Simulation summary

Within PBEsol, F6LiV (C2/m, #12) (-2.4% uniaxial strain along [001]) is found to have a mean atomic volume of 13 Å³/atom.

CuV5 (Cmmm, #65) was studied in PET-MAD-S 1.6 (machine-learned potential), where its mean atomic volume equals 13 Å³/atom.

MgSrTl2 (Fm-3m, #225) was studied in MACE-MPA-0 (machine-learned potential), where its mean atomic volume equals 29 Å³/atom.

Cu2Au2Ag (C2/c) (-0.75% biaxial strain in the (001) plane) was studied in PBEsol, where its mean atomic volume equals 15 Å³/atom.

Within r2SCAN, Cl2INa (C2/c, #15) (-1% biaxial strain in the (001) plane) is found to have a mean atomic volume of 30 Å³/atom.

wurtzite BeS (P6_3mc, #186) was studied in PBEsol, where its mean atomic volume equals 14 Å³/atom.

GeTe2 (Fdd2, #43) was studied in PBEsol, where its mean atomic volume equals 35 Å³/atom.

Within PET-OMat-S (machine-learned potential), Ag2SiTe4Zn (I-42m, #121) is found to have a mean atomic volume of 31 Å³/atom.

Within MACE-MPA-0 (machine-learned potential), MoSi2Ti3 (Fmm2, #42) is found to have a mean atomic volume of 15 Å³/atom.

Ge2P3N (P21) was studied in LDA, where its mean atomic volume equals 16 Å³/atom.

BaGaPtSn2 (Imm2, #44) was studied in PBEsol, where its mean atomic volume equals 25 Å³/atom.

Within PBEsol, AgGaHf (P-6m2, #187) is found to have a mean atomic volume of 17 Å³/atom.

Within PET-MAD-S 1.6 (machine-learned potential), Ir is found to have a mean atomic volume of 14 Å³/atom. Experiment gives Ir (Fm-3m) a volume of 14.15 Å³/atom (diffraction).

Within r2SCAN+D3(BJ), Pt3STeSe4 (P1) is found to have a mean atomic volume of 21 Å³/atom.

MgZnPb2Br8 (C2/m) was studied in HSE06+D3(BJ), where its mean atomic volume equals 29 Å³/atom.

Within PBEsol, NiB4 (R-3m) is found to have a mean atomic volume of 7 Å³/atom.

Within LDA, Ti2CuAl3 (R-3m) is found to have a mean atomic volume of 15 Å³/atom.

Within r2SCAN+D3(BJ), F4Ta (I4/mmm, #139) (-3% biaxial strain in the (001) plane) is found to have a mean atomic volume of 12 Å³/atom.

Se4TaTl3 (I-43m, #217) was studied in WC, where its mean atomic volume equals 30 Å³/atom.

Hg2SSe3Zn2 (R3m, #160) was studied in r2SCAN+rVV10, where its mean atomic volume equals 25 Å³/atom.

GeLa2Ni3 (P-6m2, #187) (-0.5% biaxial strain in the (0001) plane) was studied in r2SCAN, where its mean atomic volume equals 20 Å³/atom.

Within HSE12s, Ag2BaMgO8V2 (P-3, #147) (+1.5% uniaxial strain along [1-100]) is found to have a mean atomic volume of 14 Å³/atom.

Within r2SCAN, CSi5Ti8 (I-4, #82) is found to have a mean atomic volume of 15 Å³/atom.

F7In2K (Cmmm, #65) was studied in r2SCAN, where its mean atomic volume equals 15 Å³/atom. When F7In2K (P21/m) is measured, the volume is 14.44 Å³/atom (diffraction).

Within SevenNet-0 (machine-learned potential), luzonite-type Ga3InN4 (+2% uniaxial strain along [110]) is found to have a mean atomic volume of 13 Å³/atom.

Within PET-OMat-S (machine-learned potential), CSi (Imm2, #44) (-0.8% biaxial strain in the (100) plane) is found to have a mean atomic volume of 11 Å³/atom. In the lab, unstrained CSi (R3m) shows a volume of 10.35 Å³/atom (diffraction).

Cs2K2ZnP2 (R-3m) (-0.75% biaxial strain in the (11-20) plane) was studied in r2SCAN, where its mean atomic volume equals 38 Å³/atom.

Within optPBE-vdW, PV (I4_1md, #109) is found to have a mean atomic volume of 14 Å³/atom. Measurements on PV (P63/mmc) find a volume of 13.62 Å³/atom (diffraction).

At2Pb (P6_3mc, #186) was studied in rVV10, where its mean atomic volume equals 45 Å³/atom.

Within optPBE-vdW, MnPbSr2Te4 (P2/m, #10) is found to have a mean atomic volume of 34 Å³/atom.

AlGaSe3 (Cc, #9) was studied in PET-MAD-S 1.6+D3(BJ) (machine-learned potential), where its mean atomic volume equals 25 Å³/atom.

Al4Mo (R-3m, #166) was studied in MS1, where its mean atomic volume equals 16 Å³/atom.